Computed values

Task: estimate the HSE06+D3 result for CuCdAlTe3 [Cm].
Answer: bulk modulus calculated with the HSE06 hybrid functional 55 GPa, G_HSE06 21 GPa, elastic modulus E at the HSE06 level 56 GPa, average sound velocity 2.15 km s⁻¹ and minimum shear modulus 12.3 GPa

In experiments on TiO2 (P42/mnm), the bulk modulus is 215 GPa (rutile), the shear modulus is 108.1 GPa (rutile) and the Young's modulus is 283 GPa (rutile, ceramic).
Q: What does DFT-HSE06 give for rutile titanium(IV) oxide [#136]?
A: The bulk modulus calculated with the HSE06 hybrid functional is 241 GPa, the G_HSE06 is 126 GPa and the elastic modulus E at the HSE06 level is 321 GPa.

Task: estimate the DFT-HSE06 result for double perovskite barium indium niobate.
Answer: bulk modulus calculated with the HSE06 hybrid functional 157 GPa, G_HSE06 87 GPa and elastic modulus E at the HSE06 level 220 GPa

Q: What does DFT-HSE06 give for MoCrN2 [#31]?
A: The bulk modulus calculated with the HSE06 hybrid functional is 307 GPa, the G_HSE06 is 227 GPa and the elastic modulus E at the HSE06 level is 546 GPa.

Task: estimate the DFT-HSE06 result for Ir3RhZn2S8 [#215].
Answer: bulk modulus calculated with the HSE06 hybrid functional 122 GPa, G_HSE06 56 GPa and elastic modulus E at the HSE06 level 146 GPa

When CdTe (4-coordinated) is measured, the bulk modulus is 42 GPa. When CdTe (F-43m) is measured, the shear modulus is 14.2 GPa. When CdTe (cubic, F-43m) is measured, the Young's modulus is 36.52 GPa.
Task: estimate the HSE06+D3 result for cadmium(II) telluride [#61].
Answer: bulk modulus calculated with the HSE06 hybrid functional 20 GPa, G_HSE06 12 GPa, elastic modulus E at the HSE06 level 29 GPa, average sound velocity 1.55 km s⁻¹ and minimum shear modulus 9.5 GPa

Task: estimate the DFT-HSE06 result for aluminum orthotantalate [#88].
Answer: bulk modulus calculated with the HSE06 hybrid functional 264 GPa, G_HSE06 86 GPa and elastic modulus E at the HSE06 level 233 GPa

Task: estimate the HSE06+D3 result for Mn3SbAs [P3m1].
Answer: bulk modulus calculated with the HSE06 hybrid functional 65 GPa, G_HSE06 26 GPa, elastic modulus E at the HSE06 level 69 GPa, Pugh's ratio B/G 2.49 and minimum shear modulus 21.1 GPa

Task: estimate the DFT-HSE06 result for NaMgAlIrO6 [C2].
Answer: bulk modulus calculated with the HSE06 hybrid functional 64 GPa, G_HSE06 35 GPa and elastic modulus E at the HSE06 level 89 GPa

Q: What does HSE06+D3 give for Tl6Se2S [#157]?
A: The bulk modulus calculated with the HSE06 hybrid functional is 23 GPa, the G_HSE06 is 11 GPa, the elastic modulus E at the HSE06 level is 28 GPa, the average sound velocity is 1.22 km s⁻¹ and the minimum shear modulus is 5.2 GPa.

Q: What does HSE06+D3 give for Mo5O14Cl2 [#8] (remark: near a switch in D3)?
A: The bulk modulus calculated with the HSE06 hybrid functional is 42 GPa, the G_HSE06 is 32 GPa and the elastic modulus E at the HSE06 level is 77 GPa.

Task: estimate the DFT-HSE06 result for RbK5Si6B18 [P3m1].
Answer: bulk modulus calculated with the HSE06 hybrid functional 100 GPa, G_HSE06 89 GPa and elastic modulus E at the HSE06 level 205 GPa

Q: What does DFT-HSE06 give for K2Ag4Te3 [C2/m]?
A: The bulk modulus calculated with the HSE06 hybrid functional is 22 GPa, the G_HSE06 is 7 GPa and the elastic modulus E at the HSE06 level is 20 GPa.

Q: What does HSE06+D3 give for C69N4 [#146]?
A: The bulk modulus calculated with the HSE06 hybrid functional is 166 GPa, the G_HSE06 is 116 GPa and the elastic modulus E at the HSE06 level is 283 GPa.

Task: estimate the HSE06+D3 result for HgCdSe2 [I-42d].
Answer: bulk modulus calculated with the HSE06 hybrid functional 58 GPa, G_HSE06 15 GPa, elastic modulus E at the HSE06 level 42 GPa, average sound velocity 1.66 km s⁻¹ and minimum shear modulus 8.0 GPa

Measurements on Zn2V2O7 (C2/c) find a bulk modulus of 58 GPa (powder, synchrotron XRD under pressure).
Task: estimate the DFT-HSE06 result for zinc pyrovanadate [#2].
Answer: bulk modulus calculated with the HSE06 hybrid functional 81 GPa, G_HSE06 31 GPa and elastic modulus E at the HSE06 level 82 GPa

Q: What does HSE06+D3 give for As5F3 [#147]?
A: The bulk modulus calculated with the HSE06 hybrid functional is 17 GPa, the G_HSE06 is 11 GPa and the elastic modulus E at the HSE06 level is 27 GPa.

Task: estimate the DFT-HSE06 result for MnBAs2O8 [C2].
Answer: bulk modulus calculated with the HSE06 hybrid functional 40 GPa, G 34.9 GPa, elastic modulus E at the HSE06 level 81 GPa and Poisson ratio of the polycrystal 0.161

Q: What does DFT-HSE06 give for TiGeO4 [#65]?
A: The bulk modulus calculated with the HSE06 hybrid functional is 245 GPa, the G_HSE06 is 138 GPa and the elastic modulus E at the HSE06 level is 349 GPa.